Computed values

Task: estimate the GW (G0W0 from PBEsol) result for FeRuS4 (space group P2/m, No. 10) (+1.5% (010) biaxial strain, out-of-plane dimension fixed).
Answer: computed band gap 0.53 eV

In experiments on AlP (F-43m), the band gap is 2.45 eV (300 K, indirect).
Q: What does MS2 give for wurtzite AlP?
A: The computed band gap is 2.37 eV.

Task: estimate the DFT-PBEsol result for ZnCd2SSe2 (space group Cm, No. 8) (+2% (100) biaxial strain, out-of-plane dimension fixed).
Answer: computed band gap 0.64 eV

Task: estimate the DFT-PBEsol result for W3TaTi4C4 (space group Cm, No. 8) (+3% (001) biaxial strain, out-of-plane dimension fixed).
Answer: computed band gap 0.00 eV

Experimentally, unstrained AgGaSe2 (I-42d) has a band gap of 1.83 eV.
Task: estimate the DFT-r2SCAN result for chalcopyrite AgGaSe2 (space group I-42d) (-3.6% biaxial strain in the (001) plane).
Answer: computed band gap 0.86 eV

Q: What does DFT-PBEsol give for NaNiSe2 (space group C2/c) (+2% biaxial strain in the (001) plane)?
A: The computed band gap is 0.00 eV.

Q: What does DFT (LDA) give for ordered WS0.5SeTe0.5 (space group P3m1, No. 156) (P3m1-type order, 17% pairs of dissimilar atoms) (remark: doubtful: the gap is so narrow that the bands may be crossed or inverted)?
A: The computed band gap is 0.05 eV.

Task: estimate the DFT-PBEsol result for ordered PtPdGe0.5Si0.5 (space group Cm, No. 8) (ε_[010] = +1.2%, uniaxial).
Answer: computed band gap 0.00 eV

Q: What does DFT-PBEsol give for Sn3In5Au3Sb (space group Amm2, No. 38) (+0.75% (001) biaxial strain)?
A: The computed band gap is 0.00 eV.

Task: estimate the HSE06@PBE result for SnPbCd2Zn4Te8 (space group Pm) (-1.2% biaxial strain in the (010) plane).
Answer: computed band gap 1.35 eV

Q: What does DFT-HSE06 give for ordered Hf0.5Ti0.5SiO4 (space group I-4m2, No. 119)?
A: The computed band gap is 4.14 eV.

Q: What does vdW-DF-C09 give for HfTi3CN3 (space group Amm2, No. 38) (+1.5% (100) biaxial strain)?
A: The computed band gap is 0.00 eV.

Q: What does vdW-DF-cx give for Sn5O6 (space group P21/c, No. 14) (uniaxial strain ∥ [001]: +3.6%, transverse dimensions constant)?
A: The computed band gap is 1.68 eV.

Task: estimate the HSE06@PBE result for LiBGeO4 (space group I-4, No. 82).
Answer: computed band gap 6.43 eV

Experimentally, unstrained EuTe (Fm-3m) has an optical gap of 2.0 eV (300 K, absorption edge, Eu 4f to 5d).
Task: estimate the DFT-PBEsol result for EuTe (space group Fm-3m) (-1% uniaxial strain along [111]).
Answer: computed band gap 0.00 eV

Q: What does HSE06@PBE give for Sr2CsAsCl2 (space group P-6m2, No. 187) ([0001], [1-100] shear strain component = +0.75%)?
A: The computed band gap is 1.17 eV.